* wolframite-type GaTaO4: OFR2 calculated minimum direct band gap 3.727 eV
* SrPbCdO2Br2 (Cm), in the unit cell of BaPbCdO2Br2: r2SCAN+rVV10 calculated minimum direct band gap 3.207 eV
* zinc-blende AlAs (F-43m), +3.6% shear strain between [001] and [110]: r²SCAN calculated minimum direct band gap 2.431 eV; vs experimental value: unstrained AlAs (zincblende, F-43m): smallest direct gap = 3.14 eV (300 K, transmission)
* MgBeSe2 (magnesium beryllium selenide) (I-42d): r2SCANh calculated minimum direct band gap 3.794 eV
* wurtzite AlN, -1.6% isotropic strain within the (11-20) plane: DD-r2SCANH calculated minimum direct band gap 6.696 eV; vs experimental value: unstrained AlN (2H, P63mc): band gap = 6.2 eV (300 K)
* BrF5 (Cmc21): HISS calculated minimum direct band gap 6.169 eV
* Ge4SF6 (R3): rVV10 calculated minimum direct band gap 3.017 eV
* ordered Sr0.25Ba0.75S (R-3m), in the unit cell of SrPb3S4: GGA-PBEsol calculated minimum direct band gap 1.742 eV
* InAl3SbAs3 (P3m1), +1.5% isotropic strain within the (10-10) plane: HSE calculated minimum direct band gap 0.969 eV, energy relative to the unstrained structure 4.787 meV atom⁻¹, average in-plane normal stress (+ tensile, − compressive) 1.951 GPa
* bromellite (BeO): PBE0 calculated minimum direct band gap 10.28 eV; vs experimental value: band gap = 10.6 eV
* CsScHgBr6 (cesium scandium mercury bromide) (P312), P = 1 GPa: evGW0@r2SCAN calculated minimum direct band gap 4.515 eV
* C (Fd-3m), uniaxial strain ∥ [111]: +1.2%: HSE calculated minimum direct band gap 6.692 eV; vs experimental value: unstrained C (diamond, Fd-3m): smallest direct gap = 7.3 eV (Γ25'v to Γ15c)
* pseudowollastonite-type SrSiO3: HSE calculated minimum direct band gap 6.468 eV
* MgCdSn2P4 (magnesium cadmium tin phosphide) (I-4): HISS calculated minimum direct band gap 2.057 eV
* YSc2InN4 (yttrium scandium indium nitride) (Pmm2), -2% isotropic strain within the (010) plane: optPBE-vdW calculated minimum direct band gap 0.803 eV
* H5NBr2 (Imm2): vdW-DF3-opt1 calculated minimum direct band gap 4.426 eV
* CsRbLi2Hg2S4 (Cmm2): HSE calculated minimum direct band gap 3.733 eV
* WMoS3Se (P3m1), P = 1 GPa: HSE06+D3(BJ) calculated minimum direct band gap 1.491 eV
* Sr4GeS5 (I4), at 4 GPa: HSE calculated minimum direct band gap 3.311 eV
* montroydite (HgO) (Pnma): HISS calculated minimum direct band gap 3.736 eV
* Cu2InGaTe4 (copper indium gallium telluride) (I-42m): r2SCAN+D3(BJ)-ATM+SOC (remark: doubtful: the gap is so narrow that the bands may be crossed or inverted) calculated minimum direct band gap 0.170 eV; vs experimental value: Cu2InGaTe4 (alloy, I-42d): band gap = 1.27 eV (film, optical absorption)
* Cu2HgSiS4 (Pc), +1.5% shear strain between [001] and [010]: HSE calculated minimum direct band gap 1.958 eV, energy relative to the unstrained structure 0.371 meV atom⁻¹, shear stress component 0.407 GPa
* Mg2SnGeN4 (Pmn21): HSE calculated minimum direct band gap 2.781 eV, reciprocal of the direction-averaged inverse hole effective mass 0.904 m_e, Voigt–Reuss–Hill shear modulus 79.79 GPa, Hill-averaged Young's modulus 203.6 GPa, νH 0.276, longitudinal sound speed in the polycrystalline material 7.292 km/s
* Cs5AgCl4 (cesium silver chloride) (I4/mmm): GW (G0W0 from r2SCAN) calculated minimum direct band gap 3.452 eV
* SnH4 (tin hydride) (C2/c), P = 1 GPa: LDA calculated minimum direct band gap 4.672 eV
* beta-GaS (P63/mmc), +2.25% uniaxial strain along [0001]: DD-r2SCANH calculated minimum direct band gap 3.332 eV; vs experimental value: unstrained GaS (P63/mmc): smallest direct gap = 2.92 eV (modulated reflectance at room temperature)
* BaAl2S4 (barium aluminum sulfide) (Cccm): HSE calculated minimum direct band gap 4.819 eV; vs experimental value: BaAl2S4 (cubic, Pa-3): band gap = 4.1 eV
* Hf2N2O (I4/mmm): r²SCAN calculated minimum direct band gap 2.706 eV
* BaLuO6I (P312), +2% isotropic strain within the (0001) plane: DD-r2SCANH+SOC calculated minimum direct band gap 5.763 eV
* CuBS2 (I-42d), uniaxial strain ∥ [110]: -0.5%: LDA calculated minimum direct band gap 1.643 eV; vs experimental value: unstrained CuBS2 (I-42d): band gap = 3.61 eV (powder, UV-Vis diffuse reflectance)
* CdN6 (cadmium nitride) (C2), under uniaxial strain of +2.4% in the [100] direction, other dimensions fixed: HSE calculated minimum direct band gap 3.590 eV
* MgHgZn2Se4 (magnesium mercury zinc selenide) (I-42m): HSE calculated minimum direct band gap 1.930 eV